First-principles data

A two-dimensional crystal of WSSe [R3m] (2L) was studied in DFT-PBE (remark: doubtful), where its CBM depth below vacuum equals 3.22 eV.
ordered Mg0.6Zn0.4O [C2/m] was studied in MACE-MPA-0 (machine-learned potential), where its Hill shear modulus equals 88.35 GPa and its Hill-averaged Young's modulus equals 223.6 GPa.
Within DFT-r2SCAN, F substituting for O (site 1 of 4) in Li2SrNb2O7 [Cmcm] (1 in 14) (remark: doubtful) is found to have a total spin moment ms of the cell of 0.230 μ_B and a highest spin moment of any atom of 0.101 μ_B.
Si7C [R3] was studied in DFT-PBE, where its electronic DOS in a window of about ±0.4 eV centered on the Fermi energy equals 0.151 states/eV per atom.
ZrSnS4 [P2/m] was studied in rev-vdW-DF2, where its mean atomic volume equals 22.9 Å3/atom.
A neutral Si vacancy (site 4 of 5) in Ge3Si5 [P3m1] (32-atom cell) was studied in revPBE, where its calculated largest spacing between adjacent energy levels near the Fermi level equals 0.463 eV and its calculated E_LUMO − E_HOMO equals 0.463 eV.
The (0001) surface of hcp Ni [P63/mmc] (15.9 Å film) was studied in EAM (force field), where its E_surf equals 1.57 J/m^2. When Ni (Fm-3m) is measured, the mean surface energy is 2.28 J/m².
Within PW91, LaNiZn [P-62m] is found to have an electronic DOS in a window of about ±0.2 eV centered on the Fermi energy of 0.721 states/eV per atom.
LiF (lithium fluoride) [I4/mmm] (with +0.5% equibiaxial strain applied parallel to (001)) was studied in DFT (LDA), where its calculated largest spacing between adjacent energy levels near the Fermi level equals 8.533 eV and its calculated E_LUMO − E_HOMO equals 8.533 eV. Experiment gives unstrained LiF (rock-salt, Fm-3m) a band gap of 14.0 eV (approximate).
Within DFT-PBEsol, the (100) double perovskite strontium magnesium tungstate surface [I4/m] (5.6 Å thick layer) is found to have a CBM depth below vacuum of 2.22 eV.
Within DFT-PBEsol, half-Heusler SnMnAu is found to have an a-axis lattice constant of 6.262 Å. In experiments on SnMnAu (F-43m), a = 6.333 Å (powder X-ray diffraction).
Within revPBE, a two-dimensional crystal of TaSe2 (tantalum(IV) selenide) is found to have a workfunction of 5.32 eV.
the (10-10) AuPt surface [R-3m] (6.5 Å thick layer) was studied in DFT (LDA) (remark: doubtful: it includes the strain energy of another functional's geometry), where its E_surf equals 1.77 J/m^2.
Within DFT-PBE, the (001) Ta4C5 surface [I4/m] (8.8 Å thick layer) is found to have an electronic DOS in a window of about ±0.2 eV centered on the Fermi energy of 0.406 states/eV per atom.
The (001) surface of MnGe [P213] (4.6 Å film) was studied in DFT (LDA), where its net spin moment equals 1.11 Bohr magnetons per atom.
The (100) surface of ZrTiO4 [Pmma] (7.8 Å film) was studied in DFT-PBEsol, where its calculated minimum direct energy gap equals 2.917 eV. In experiments on bulk ZrTiO4 (alloy, Pbcn), the band gap is 3.65 eV (diffuse reflectance at room temperature).
Within r²SCAN+rVV10, a neutral oxygen-site vacancy (VO) (4-fold site) in Hf3GeO8 [P-43m] (24-atom supercell, referenced to the pure elements) (remark: doubtful: it includes the strain energy of another functional's geometry) is found to have a defect formation enthalpy ΔHf of 4.80 eV.
Within SevenNet-l3i5 (machine-learned potential), Pt2Mo-type Ni2V is found to have a mean atomic volume of 11.4 Å3/atom. Experimentally, it has a volume of 11.57 Å³/atom (diffraction).
Within DFT (LDA), arsenic on the tellurium site (AsTe) in HgZnSTe [R3m] (14.3% As substitution) is found to have a calculated E_LUMO − E_HOMO of 0.000 eV.
In2Pt3 [P63/mmc] was studied in DFT-PBEsol, where its formation energy from the elements equals -0.49 eV per atom.
A neutral silicon-site vacancy (VSi) in stishovite (silicon dioxide) (supercell of 24 atoms) was studied in DFT-PBE (remark: doubtful: the moment doesn't fit the electron count, so bands are partly filled on this k-mesh), where its total spin moment ms of the cell equals 3.122 μ_B and its highest spin moment of any atom equals 0.449 μ_B.
Within r²SCANh, Si6SnGe5 [P31m] (remark: doubtful: it includes the strain energy of another functional's geometry) is found to have an alloy formation enthalpy from the P63mc parent compounds SiSn and SiGe of 14.69 meV per atom.
Within DFT-PBE, Nb2TaSi6 [C222] is found to have an average distance d_avg from Nb to the 10 nearest atoms of 2.713 Å.
InSc2Y2N5 [I4/mmm] was studied in PET-OMat-S (machine-learned potential), where its elastic stiffness constant C44 equals 113.9 GPa and its Poisson's ratio νH in the Hill approximation equals 0.221.
Within DFT (LDA), a neutral Si vacancy (site 3 of 4) in IrPt2PdSi4 [Pm] (under +2% of biaxial strain in the (001) plane (on the ordered crystal's own axes), 32-atom cell) is found to have an electronic DOS in a window of about ±0.4 eV centered on the Fermi energy of 0.310 states/eV per atom.
Sb substituting for Ge (site 1 of 2) in Si8C5Ge3 [P-4] (1 in 6) was studied in DFT (LDA) (remark: doubtful: it includes the strain energy of another functional's geometry), where its ΔE_sub equals 1.51 eV.
Within DFT (LDA), a neutral Te vacancy (next to 6 Ge) in ScGe2SbTe5 [P3m1] (36-atom cell, from the pure elements) is found to have a defect formation enthalpy ΔHf of 2.68 eV.
Within PBE+D4, fluorite-type strontium difluoride is found to have a calculated bandgap energy of 7.02 eV.
Calcium on the yttrium site (CaY) in InSc2YN4 [I-4m2] (sublattice concentration 1/4) was studied in DFT-PBEsol (remark: doubtful), where its calculated largest spacing between adjacent energy levels near the Fermi level equals 0.756 eV.
Within WC, TiSi (titanium monosilicide) [Cmmm] (remark: doubtful: it includes the strain energy of another functional's geometry) is found to have a formation energy from the elements of -0.59 eV per atom. As measured, TiSi (orthorhombic, Pnma) has a formation enthalpy of -39.2 kcal/mol.
the (100) polar orthorhombic zirconium oxide surface (5.2 Å thick layer) was studied in DFT (LDA), where its E_surf equals 1.56 J/m^2. In experiments on ZrO2 (amorphous), the mean surface energy is 0.5 J/m² (surface in air, drop solution calorimetry).
Within DFT-r2SCAN, Ga2In2P3As [R3m] is found to have a calculated largest spacing between adjacent energy levels near the Fermi level of 0.647 eV and a calculated E_LUMO − E_HOMO of 0.647 eV.